{"formula": "SiO2: α-quartz with 2 N, 1 P and 1 H added, and 1 O and 1 Si removed, in charge state +1, structure 04a622", "xc": "PBEsol", "E_rel (start = 0) [eV]": -1.84}
{"formula": "cubic Si1 Tc2 W1(211) slab", "sg": "Fm-3m, #225", "xc": "r2SCAN+rVV10", "WF [eV]": 4.48}
{"formula": "monoclinic Bi1 Cl6 Tl1", "sg": "C2, #5", "xc": "vdW-DF3-opt2", "volume per atom [Å³ per atom]": 29.3}
{"formula": "AcTh3N5", "sg": "R3m", "xc": "r²SCAN", "volume per atom [Å³ per atom]": 18.3}
{"formula": "GaAs containing 10^19.12 Zn atoms/cm³, grown at 1000 °C and anion richness 0.48 (0 = anion-poor, 1 = anion-rich)", "xc": "r2SCAN", "remark": "in holes, at the solubility limit", "log10 doping limit (cm⁻³)": 20.74}
{"formula": "GaSe containing 10^18 Cd atoms/cm³, grown at 900 °C and anion richness 0.75 (0 = anion-poor, 1 = anion-rich)", "xc": "HSE06 defect energies in mass action", "log₁₀(p/cm⁻³)": 16.24}
{"formula": "hexagonal As4 Ba1 O7", "sg": "P6/mmm, #191", "xc": "optB86b-vdW", "volume per atom [Å³ per atom]": 16.0}
{"formula": "hexagonal Ga1 Mg1 Y1", "sg": "P-62m, #189", "xc": "GGA-PBE", "volume per atom [Å³ per atom]": 22.7, "lab value": "volume 22.47 Å³/atom (293 K, diffraction)"}
{"formula": "body-centered cubic V(100) slab", "xc": "r²SCAN", "WF [eV]": 3.73, "lab value": "V (Im-3m): work function 4.13 eV (thermionic emission)"}
{"formula": "orthorhombic B1 Pt2(110) slab", "sg": "Pnnm, #58", "xc": "PET-MAD, on a structure that it relaxed and DFT didn't", "adsorption energy of atomic carbon with the structure optimized and evaluated by a machine-learning potential [eV]": 3.04, "adsorption energy E_ads of CH3 (structure optimized and energy computed with a machine-learning interatomic potential) [eV]": 0.00, "carbon adsorption energy minus CH3 adsorption energy, relaxed and evaluated with a machine-learning interatomic potential [eV]": 3.04}
{"formula": "orthorhombic K1 Mg1 O4 V1", "sg": "Pnma, #62", "xc": "r²SCAN", "theoretical density [g/cc]": 3.20, "atomisation energy per atom [eV/atom]": 5.28}
{"formula": "monoclinic Ge2 O6 Si1", "sg": "C2, #5", "case": "compare: mixture", "xc": "RPBE", "DFT-RPBE band gap energy Eg [eV]": 3.74}